DFT results

PBEsol gives NbV5 in P-3m1, no. 164 a volume of 13.7 Å³ per atom.

vdW-DF3-opt1 gives LiAgB2O4 in I-4 a volume of 8.5 Å³ per atom.

PET-OMAD-S (machine-learned potential) predicts that Ge5C in I-4m2, no. 119 has a volume of 18.7 Å³ per atom.

rVV10 predicts that Ti2Ru6B in Fm-3m, no. 225 has a volume of 13.9 Å³ per atom.

r2SCAN predicts that AgAlO2 (silver aluminate) in P6_3/mmc, no. 194 has a volume of 11.0 Å³ per atom. Measurements on it find a volume of 11.09 Å³/atom (diffraction).

MS1 gives GaAlBP3 in P3m1, no. 156 (at a pressure of 4 GPa) a volume of 16.9 Å³ per atom.

PBEsol predicts that Rb2CsKAg4Te4 in C2/m, no. 12 has a volume of 33.6 Å³ per atom.

HSE06 predicts that MoWSi2C4 in P3m1 has a volume of 11.4 Å³ per atom.

PBEsol gives WRu in P4/nmm, no. 129 a volume of 14.6 Å³ per atom.

LDA gives ordered Al0.5Ga1.5Se3 in Cm, no. 8 a volume of 26.4 Å³ per atom.

LDA predicts that In3NAs2 in P3m1, no. 156 has a volume of 23.1 Å³ per atom.

PBEsol predicts that Al3GaPAs3 in R3m, no. 160 has a volume of 22.2 Å³ per atom.

r2SCAN predicts that AlBP2 in Pmn2_1, no. 31 (under uniaxial strain of +0.8% in the [001] direction) has a volume of 15.8 Å³ per atom.

r2SCAN+rVV10 predicts that ZrWS2Te2 in P3m1, no. 156 (at a pressure of 2 GPa) has a volume of 22.8 Å³ per atom.

r2SCAN gives LaY3Te4F4 in P2/m, no. 10 a volume of 25.4 Å³ per atom.

r2SCAN+rVV10 predicts that Ti3Ru in Immm has a volume of 15.5 Å³ per atom.

r2SCAN predicts that WNi2 in Immm (-1% biaxial strain in the (001) plane) has a volume of 12.0 Å³ per atom.

HSE06 gives Li2GeSe3 in Imm2, no. 44 (+2% (001) biaxial strain) a volume of 24.0 Å³ per atom.

PET-OMat-S (machine-learned potential) predicts that Nb2Cu in I4/mcm, no. 140 has a volume of 16.3 Å³ per atom.

revPBE0+SOC predicts that Ba2Ca4HfO8 in I4/mmm has a volume of 17.2 Å³ per atom.

r2SCAN gives Ti2Ag3 in C2/m, no. 12 a volume of 17.2 Å³ per atom.

MACE-MPA-0 (machine-learned potential) predicts that Mg4Cu4As3P in I4mm has a volume of 16.3 Å³ per atom.

HISS predicts that Ba2Y2LiAg3 in I4mm, no. 107 (under uniaxial strain of -0.5% in the [001] direction) has a volume of 29.8 Å³ per atom.

r2SCAN+SOC predicts that CaCu3Si in I4mm, no. 107 has a volume of 16.2 Å³ per atom.